Experiment gives unstrained CSi (F-43m) a band gap of 2.3 eV. 3C-CSi (F-43m) (biaxially strained by +2% in the (111) plane, cell otherwise fixed) was studied in GW (G0W0@PBE), where its theoretical bandgap energy equals 2.03 eV.